Calculated properties

Within PET-OMat-S (machine-learned potential), rock-salt CsBr (#225) is found to have a V/N of 51 Å³ per atom.
MoSeTe (#186) was studied in r²SCAN+rVV10, where its V/N equals 23 Å³ per atom.
Within PET-OMAD-S+D3(BJ) (machine-learned potential), InTeI (#14) (remark: doubtful: it relaxed to a cell whose proportions differ from the given one's by over 8%) is found to have a V/N of 34 Å³ per atom. Experiment gives it a volume of 38.96 Å³/atom (diffraction).
NiCoFe2 (#47) was studied in MACE-MPA-0 (machine-learned potential), where its V/N equals 11 Å³ per atom.
B2SbAs (#160) was studied in DFT-r2SCAN, where its V/N equals 16 Å³ per atom.
half-Heusler BiPtLa (#216) was studied in DFT-r2SCAN, where its V/N equals 28 Å³ per atom.
fluorite-type MgF2 (#225) was studied in vdW-DF-cx, where its V/N equals 10 Å³ per atom. Measurements on MgF2 (P42/mnm) find a volume of 10.87 Å³/atom (diffraction).
Within DFT-PBEsol, PbGeO3 (C2/m) is found to have a V/N of 14 Å³ per atom. Measurements on PbGeO3 (R-3) find a volume of 17.08 Å³/atom (293 K, diffraction).
Zn2Mg3HgS4Se2 (#8) was studied in DFT-PBE, where its V/N equals 24 Å³ per atom.
YScAlN3 (P3m1) was studied in PET-OMAD-S (machine-learned potential), where its V/N equals 11 Å³ per atom.
Within PET-OMAD-S (machine-learned potential), MnP-type PdSi (Pnma) is found to have a V/N of 15 Å³ per atom. Experiment gives PdSi (Pnma) a volume of 14.51 Å³/atom (diffraction).
Within DFT-r2SCAN, C16 RhZr2 is found to have a V/N of 20 Å³ per atom.
Within DFT-PBE, Al2GaP3 (#119) is found to have a V/N of 21 Å³ per atom.
Within DFT-PBE, IrCoW2Mo4 (#6) is found to have a V/N of 15 Å³ per atom.
Within rev-vdW-DF2, BN (P-6m2) is found to have a V/N of 9 Å³ per atom. When BN (F-43m) is measured, the volume is 5.91 Å³/atom (diffraction).
MnP-type ZrTe (Pnma) was studied in PET-OMAD-S (machine-learned potential), where its V/N equals 24 Å³ per atom. Experimentally, it has a volume of 24.20 Å³/atom (293 K, diffraction).